Computed values

1. NiCoMn (P3m1): DFT (PBEsol) (remark: doubtful) magnetic moment 0.3 μB/atom
2. Ga₂PAs (P3m1): DFT (r2SCAN) calculated band-gap energy 1.5 eV [experimental value: Ga2PAs (alloy, F-43m): band gap 2.0 eV (300 K)]
3. VW₃Se₂Te₆ (Pm): PBE+D3(BJ) mass density 9.105 g cm⁻³, mean nearest-neighbour distance 2.630 Å, cell length a 6.270 Å, length of lattice vector b 3.412 Å, cell length c 13.01 Å, lattice parameter β (conventional cell) 90.22 deg
4. In₂Ga₂SeTe₅, ultrathin sheet: DFT (PBE) (remark: doubtful) EA 4.0 eV
5. MgSiP2 (Pna21): vdW-DF-cx ΔEf -0.4 eV/atom
6. SnSi₃Ge₄ (P-4m2), uniaxially strained by +1.6% along [001]: GFN1-xTB (tight binding) lowest zone-center optical phonon frequency (negative if imaginary) 42.21 1/cm
7. SnSi₄C₅ (P3m1): DFT (PBE) (remark: doubtful: it includes the strain energy of another functional's geometry) ΔEf 0.1 eV/atom
8. Al₂GaNP₂ (P3m1), in the GaAl₂NAs₂ lattice: DFT (PBE) mean nearest-neighbour distance 2.231 Å, average distance from the P site to its 4 nearest neighbors 2.385 Å
9. Y2ScInN4 (R3m), -3% biaxial strain in the (0001) plane: PET-MAD-S 1.6 (machine-learned potential) E_strained − E_unstrained 30.42 meV atom⁻¹, direction-averaged in-plane stress σip (positive for tension) -12.78 GPa
10. ReO3-type tungstic oxide: rSCAN (remark: doubtful: it includes the strain energy of another functional's geometry) energy difference ΔE with respect to the P21/c phase 42.65 meV atom⁻¹
11. Sn₂CGe (R3m), +1.5% (0001) biaxial strain: DFT (PBE) (remark: doubtful) mean carrier speed at the Fermi energy 4.252 10⁵ m/s
12. Ni₂Co₄FeMn (P3m1), +1% (0001) biaxial strain: DFT (PBEsol) atomic volume 11 Å3/atom
13. SnPtS4 (P2/m): MACE-MPA-0+D3(BJ) (machine-learned potential) B0 51 GPa
14. ScInGa2O6 (R3), +1.5% biaxial strain in the (0001) plane: DFT (PBE) harmonic average of the effective mass of holes over crystal directions 2.012 m₀
15. W₂Ta₅C₇ (R-3m): PET-OMat-S (machine-learned potential) atomic volume 11 Å3/atom
16. GeSi2C3 (P3m1), on the lattice of PbSi2C3: MACE-MPA-0 (machine-learned potential) B0 82 GPa